{"formula": "Mg6Ni3Zn2InSb3Te6", "sg": "P3m1, no. 156", "xc": "r2SCAN", "E_form [eV atom⁻¹]": -0.63}
{"formula": "CoRhAs", "sg": "Pnma, no. 62", "xc": "r2SCAN", "E_form [eV atom⁻¹]": -0.25}
{"formula": "Nb5Ga2C4", "sg": "P63/mmc, no. 194", "xc": "r2SCAN", "E_form [eV atom⁻¹]": -0.58}
{"formula": "BaV4Sb2O16", "sg": "P-3, no. 147", "xc": "r²SCAN+rVV10", "E_form [eV atom⁻¹]": -2.32}
{"formula": "CaHf2N3", "sg": "Immm, no. 71", "xc": "r2SCAN", "E_form [eV atom⁻¹]": -1.66}
{"formula": "Ca7Pt3", "sg": "P63mc", "xc": "LDA", "E_form [eV atom⁻¹]": -0.71}
{"formula": "BaAu2SnSe4", "sg": "Pban", "xc": "r2SCAN", "E_form [eV atom⁻¹]": -0.81}
{"formula": "Y2Mg7Sn", "sg": "P4/mmm", "xc": "r2SCAN", "E_form [eV atom⁻¹]": -0.14}
{"formula": "TbGa3", "sg": "P63/mmc, no. 194", "xc": "r2SCAN", "E_form [eV atom⁻¹]": -0.60}
{"formula": "Al2SbAs", "sg": "Pmm2", "xc": "r²SCAN+rVV10", "E_form [eV atom⁻¹]": -0.39}
{"formula": "MgNi4P2", "sg": "P42/mnm, no. 136", "xc": "r2SCAN", "E_form [eV atom⁻¹]": -0.57}
{"formula": "Hf4Ti3In2PbB6N2", "sg": "P3m1, no. 156", "xc": "r2SCAN", "E_form [eV atom⁻¹]": -1.01}
{"formula": "YZrGe2", "sg": "P21/m", "xc": "r2SCAN", "E_form [eV atom⁻¹]": -0.91}
{"formula": "CsScTe4", "sg": "I41/a, no. 88", "xc": "r²SCAN+rVV10", "E_form [eV atom⁻¹]": -0.76}
{"formula": "CsZr2N3", "sg": "P63/mmc, no. 194", "xc": "r2SCAN", "E_form [eV atom⁻¹]": -1.43}
{"formula": "TiNb12Se25", "sg": "Pm, no. 6", "xc": "r²SCAN+rVV10", "E_form [eV atom⁻¹]": -1.00}
{"formula": "Ta3AuSnC2", "sg": "P2/m, no. 10", "xc": "PBEsol", "E_form [eV atom⁻¹]": -0.48}
{"formula": "TiBeSi", "sg": "Pnma, no. 62", "xc": "r2SCAN", "E_form [eV atom⁻¹]": -0.59}
{"formula": "Mn2SnO6", "sg": "P-31m, no. 162", "xc": "r2SCAN", "E_form [eV atom⁻¹]": -1.96}
{"formula": "Hf3NbSi4As4", "sg": "C2/m", "xc": "r2SCAN", "E_form [eV atom⁻¹]": -0.72}
{"formula": "Ti2Si2O7", "sg": "C2/m, no. 12", "xc": "r²SCANh", "E_form [eV atom⁻¹]": -3.13}
{"formula": "CdIn2Te4", "sg": "I-42m", "xc": "r²SCAN+rVV10", "E_form [eV atom⁻¹]": -0.47}
{"formula": "Be4ZrN4", "sg": "C2/c, no. 15", "xc": "r2SCAN", "E_form [eV atom⁻¹]": -1.28}
{"formula": "CoSe", "sg": "R3m, no. 160", "xc": "PBEsol", "E_form [eV atom⁻¹]": -0.26, "observed": "CoSe (P63/mmc): formation enthalpy -14.6 kcal/mol (298 K)"}
{"formula": "PbLa7GaAl7O24", "sg": "P1, no. 1", "xc": "r²SCANh", "E_form [eV atom⁻¹]": -3.36}
{"formula": "β-TeO2", "xc": "r²SCAN+rVV10", "E_form [eV atom⁻¹]": -1.11, "observed": "formation enthalpy -323 kJ/mol, or -1.12 eV/atom (orthorhombic)"}
{"formula": "HfZr2", "sg": "P6/mmm, no. 191", "xc": "r2SCAN", "E_form [eV atom⁻¹]": -0.03}
{"formula": "LaRuIrSi2", "sg": "P4/nmm, no. 129", "xc": "r2SCAN", "E_form [eV atom⁻¹]": -0.98}
{"formula": "Ru4Pt3", "sg": "I4/mmm", "xc": "r2SCAN", "E_form [eV atom⁻¹]": -0.03}
{"formula": "alpha-Cs2MoO4", "sg": "Pnma", "xc": "r²SCAN+U+rVV10", "E_form [eV atom⁻¹]": -2.20, "observed": "formation enthalpy -1510 kJ/mol (298 K, thermochemical tables)"}
{"formula": "ζ-Nb2O5", "xc": "r2SCAN", "E_form [eV atom⁻¹]": -2.89, "observed": "Nb2O5 (phase not stated): formation enthalpy -1900 kJ/mol (298 K)"}
{"formula": "Li6Cu4Zn4BeSi5S20", "sg": "I-4, no. 82", "xc": "r2SCAN", "E_form [eV atom⁻¹]": -0.97}